Simulation summary

## brucite MgH2O2 [P-3m1], -0.5% uniaxial strain along [11-20]
GW (G0W0@PBE) results
calculated lowest direct bandgap: 7.476 eV

## rock-salt potassium bromide [Fm3̄m, cubic]
HSE06@PBE results
calculated lowest direct bandgap: 5.588 eV
lab value: band gap 7.3 eV (threshold of recombination-luminescence excitation)

## ScInAlN3 [P3m1], on the lattice of ScInGaN3
PBEsol0 results
calculated lowest direct bandgap: 4.229 eV

## trigonal trimagnesium diantimonide, +3% biaxial strain in the (0001) plane
LAK results
calculated lowest direct bandgap: 1.232 eV

## rock-salt CaS [Fm-3m], +0.75% biaxial strain in the (001) plane
PBE0 results
calculated lowest direct bandgap: 5.231 eV
lab value: unstrained CaS (Fm-3m): smallest direct gap 5.34 eV

## BaO [Fm-3m], on the lattice of SrO
DFT (PBE) results
calculated lowest direct bandgap: 1.170 eV
lab value: unstrained BaO (NaCl type, Fm-3m): smallest direct gap 3.98 eV (single crystal, 2 K, direct gap at X point)

## LiPN₂ [I4̄2d, tetragonal], +1% uniaxial strain along [100]
HSE06@PBE results
calculated lowest direct bandgap: 5.989 eV

## antifluorite Li2S [Fm-3m], -1% uniaxial strain along [111]
GW (G0W0@PBE) results
calculated lowest direct bandgap: 6.147 eV

## CuAu-ordered InGaP2 [P-4m2]
GW (G0W0@PBE) results
calculated lowest direct bandgap: 1.622 eV
lab value: Ga0.5In0.5P (alloy, F-43m): band gap 1.92 eV (298 K, totally disordered alloy, near 1:1 Ga:In)

## antifluorite dilithium telluride
hybrid DFT (HSE06) results
calculated lowest direct bandgap: 3.980 eV

## sphalerite (zinc monosulfide)
rev-vdW-DF2 results
calculated lowest direct bandgap: 1.986 eV
lab value: band gap 3.84 eV (β, zincblende)

## BeO [P42/mnm]
HSE06@PBE results
calculated lowest direct bandgap: 9.087 eV
lab value: BeO (P63mc): band gap 10.6 eV